First-principles data

## Mn6Co5Pt (Immm)
DFT (r2SCAN) results
volume: 12.1 Å³ per atom

## triclinic IrPdPt3 (P-1)
DFT (r2SCAN) results
volume: 15.0 Å³ per atom

## K2NpI4Cl2 (C2/m)
r2SCAN+rVV10 results
volume: 38.2 Å³ per atom

## trigonal NaLiCeCl6 (P-31c)
r2SCAN+rVV10 results
volume: 25.3 Å³ per atom

## Tl2Ni3F8 (C2/m)
r2SCAN+U results
volume: 16.0 Å³ per atom

## orthorhombic La2MnRu2 (Immm)
DFT (r2SCAN) results
volume: 21.8 Å³ per atom

## orthorhombic FeCoB2 (Pmc2_1)
DFT (r2SCAN) results
volume: 7.8 Å³ per atom

## cubic SrSiO3 (Pm-3m)
DFT (r2SCAN) results
volume: 9.8 Å³ per atom
experiment: SrSiO3 (C2/c): volume = 14.87 Å³/atom (293 K, diffraction)

## tetragonal Nb2RhCu (P4/mmm)
DFT (r2SCAN) results
volume: 15.2 Å³ per atom

## cubic Mo3PdPtN (P2_13)
DFT (r2SCAN) results
volume: 13.3 Å³ per atom

## orthorhombic RhTaO4 (Cmmm)
DFT (r2SCAN) results
volume: 11.2 Å³ per atom

## monoclinic NaBS4O14 (P2_1/c)
DFT (r2SCAN) results
volume: 14.3 Å³ per atom

## monoclinic NaTiF5 (C2/c)
DFT (r2SCAN) results
volume: 14.5 Å³ per atom

## tetragonal Hf5Pd3 (P4/mmm)
DFT (r2SCAN) results
volume: 19.1 Å³ per atom

## Cs3Y2BiTe6 (C2/m)
r2SCAN+rVV10 results
volume: 39.5 Å³ per atom

## monoclinic NaTl3Np2S6 (C2/m)
r2SCAN+rVV10 results
volume: 26.1 Å³ per atom

## rhombohedral ordered MnHf0.5Ti0.5O3 (R3)
r2SCAN+U results
volume: 11.4 Å³ per atom

## hexagonal CsNb6I11 (P6_322)
r2SCAN+rVV10 results
volume: 35.1 Å³ per atom
experiment: volume = 34.67 Å³/atom (diffraction)

## trigonal Ca2MgGa6 (P-3m1)
DFT (r2SCAN) results
volume: 20.4 Å³ per atom

## trigonal SrRhV2O8 (P-3m1)
DFT (r2SCAN) results
volume: 14.6 Å³ per atom

## Rh4Cu3Ge (I4/mmm)
DFT (r2SCAN) results
volume: 12.9 Å³ per atom

## orthorhombic YMnC2 (Amm2)
DFT (r2SCAN) results
volume: 12.8 Å³ per atom

## tetragonal SrMg2SnGe (I4mm)
DFT (r2SCAN) results
volume: 25.7 Å³ per atom

## monoclinic KUCl6 (C2)
r2SCAN+U results
volume: 36.0 Å³ per atom